Calculated properties

| compound | symmetry | system | theory | remark | result | expt. |
|---|---|---|---|---|---|---|
| hexagonal Ru2Au2CdGe (ruthenium gold cadmium germanide) | P-6m2, #187 | - | GGA-PBEsol | doubtful | DOS near E_F (about ±0.2 eV) 0.599 states/eV per atom | - |
| PdFe | Pm-3m | - | DFT-LDA | not the ground state | DOS near E_F (about ±0.2 eV) 1.508 states/eV per atom; average electron speed at the Fermi level 2.758 10⁵ m/s; spin polarization around the Fermi energy -85.04 %; C11 133.4 GPa; C12 242.0 GPa; C44 98.25 GPa | - |
| monoclinic Ta2O5 (tantalum pentoxide) | Cm, #8 | - | r2SCAN+rVV10 | - | calculated band gap 3.6 eV | Ta2O5 (Amm2): band gap 4.0 eV (powder, diffuse reflectance) |
| trigonal HfTa2C3 (hafnium tantalum carbide) | P-3m1, #164 | - | WC | - | DOS near E_F (about ±0.2 eV) 0.273 states/eV per atom | - |
| tetragonal YSc4N5 (yttrium scandium nitride) | I4/m, #87 | biaxially strained by -1% in the (110) plane | r2SCAN meta-GGA | - | volume 12 Å3/atom | - |
| GeSiC2 | P63mc | - | PET-MAD-S 1.6 (machine-learned potential) | - | bulk modulus K 197 GPa | - |
| monoclinic Pt3PdGeSi3 | Pm, #6 | under an applied pressure of 16 GPa | MACE-MPA-0 (machine-learned potential) | - | volume 14 Å3/atom | - |
| SbVSe4 | P-6m2 | -2% biaxial strain in the (0001) plane | DFT-LDA | - | net magnetization 0.1 μ_B/atom | - |
| MgCu2O4 | I41/amd | - | MACE-MPA-0 (machine-learned potential) | - | enthalpy of formation -1.2 eV atom⁻¹ | - |
| SiSn | Fm-3m | +1.5% biaxial strain in the (001) plane | GGA-PBE | - | calculated density 5.246 g cm⁻³; mean NN distance 2.822 Å; shortest Si–X distance (X in the first shell) 2.822 Å; longest Si–neighbour distance in the first coordination sphere 2.869 Å; strain perpendicular to the (001) plane -0.151 % | - |
| orthorhombic HfTiO4 (hafnium titanate) | Pnc2, #30 | biaxially strained by -1.2% in the (001) plane | LAK | doubtful | CBM effective mass 2.07 m0 | - |
| ScBr2 | Fm-3m | - | r2SCAN meta-GGA | - | enthalpy of formation -1.5 eV atom⁻¹ | - |